Calculated properties

Within r²SCAN+rVV10, ordered Hf0.5Ti0.5N [P-6m2] (+2% uniaxial strain along [1-100], other dimensions held) is found to have a density of states within about 0.2 eV of the Fermi energy of 0.259 states/eV per atom. GeSi4 [R3m] was studied in GFN1-xTB (tight binding), where its min. optical phonon freq. at Γ (imag. as negative) equals 54.66 cm⁻¹. Within DFT (PBE), GeHf2O6 [C222] (+1% biaxial strain in the (100) plane) is found to have an average electron effective mass of 0.66 m0. Within DFT (PBE), W3TaGeSi7 [Cm] (+3% uniaxial strain along [010]) (remark: doubtful: the average over energy may be far from the value at the Fermi level itself, and can even change the other way) is found to have a density of states within about 0.4 eV of the Fermi energy of 0.216 states/eV per atom. EuSrO2 [P2/m] was studied in DFT (PBE), where its total magnetic moment per atom equals 1.75 μ_B/atom. Within WC, lanthanum hexaboride (LaB6) [Pm-3m] (at 2 GPa) is found to have a calculated band gap of 0.00 eV. SnMg2GeO6 [R3] (+1% uniaxial strain along [11-20]) was studied in DFT (PBE) (remark: doubtful), where its harmonic average of the effective mass of holes over crystal directions equals 1.933 m0. Cr4AlAgS8 [F-43m] was studied in DFT (PBE), where its maximum site-projected spin moment equals 2.917 μB. Within DFT (PBE), GaPtLi2 [F-43m] is found to have a cell parameter a of 6.070 Å, a calculated density of 8.275 g/cm³ and a ⟨d_NN⟩ of 2.629 Å. In experiments on GaPtLi2 (F-43m), a = 6.069 Å (diffraction). Within r2SCAN meta-GGA, AgZr2C [P63/mmc] is found to have a cell volume per atom of 17.4 Å³ per atom. An ultrathin sheet of PtSnTe4 was studied in HSE03 (remark: doubtful: the gap is so narrow that the bands may be crossed or inverted), where its calculated min. direct gap equals 0.733 eV. alpha-quartz silicon dioxide (+1.5% uniaxial strain along [1-100]) was studied in PET-OMAD-S (machine-learned potential), where its E(ε) − E(0) equals 0.637 meV/atom and its σ_uniaxial (tensile > 0) equals 1.066 GPa. Within DFT (PBE), VGaC2 [R3m] is found to have a Debye temperature Θ_D from the average sound velocity of 523.7 K. An ultrathin sheet of Sn3Se4S2 (-1% uniaxial strain in its plane, at right angles to a shortest lattice vector) was studied in r2SCAN meta-GGA, where its in-plane strain perpendicular to the loading direction equals 0.244 %. AlPtMo6 [Pm-3] (+0.75% uniaxial strain along [111]) was studied in MACE-MPA-0 (machine-learned potential), where its E(ε) − E(0) equals 0.520 meV/atom and its σ_uniaxial (tensile > 0) equals 1.397 GPa. Within PET-OMat-S (machine-learned potential), GdB3C3 [R3m] (remark: without LO-TO splitting) is found to have a highest Γ-point phonon frequency of 1074 cm⁻¹.